Computed values

- 1T-SiTe2 in P-3m1, No. 164, +1% [11-20] uniaxial strain: rVV10 lowest optical phonon frequency at Γ (imaginary shown as negative) 76.15 1/cm
- W2Co3Al in Cmmm, -3.6% biaxial strain in the (001) plane, other dimensions held: EAM (force field) (remark: without LO-TO splitting) highest optical phonon frequency at Γ 354 1/cm
- trigonal Zr3S5Te in P3m1, No. 156, 3 GPa: rVV10 lowest optical phonon frequency at Γ (imaginary shown as negative) 31.19 1/cm
- cubic V6IrGa in Pm-3, No. 200: PBEsol (remark: without LO-TO splitting) highest optical phonon frequency at Γ 295 1/cm
- CaTi2O4-type MgAl2O4: r2SCAN distance from O to its farthest first-shell neighbor 2.016 Å
- orthorhombic CoNiCu in Imm2, No. 44: MACE-MPA-0 (machine-learned potential) K_0 174 GPa
- cubic CaPdCu4 in F-43m, No. 216: r2SCAN calculated bandgap 0.00 eV
- CuPdAs in F-43m: HSE06 calculated bandgap 0.00 eV
- rhombohedral SrPb3S4 in R-3m, No. 166, +1% [1-100] uniaxial strain: PBEsol V/N 26.1 Å³ per atom
- tetragonal MoIr in P4/mmm, No. 123: HISS V/N 14.4 Å³ per atom [experiment: MoIr (Pmma): volume 14.64 Å³/atom (diffraction)]
- hexagonal RuB in P-6m2, No. 187, +3.6% biaxial strain in (11-20), no Poisson relaxation: r2SCAN density of states N(E) averaged over approximately E_F ± 0.2 eV 0.286 states/eV per atom, average Fermi velocity 6.440 10⁵ m/s, E(ε) − E(0) 61.51 meV per atom, ⟨σ_∥⟩ (tension positive) 24.97 GPa
- RuRh in Pmmn: SOGGA V/N 13.3 Å³ per atom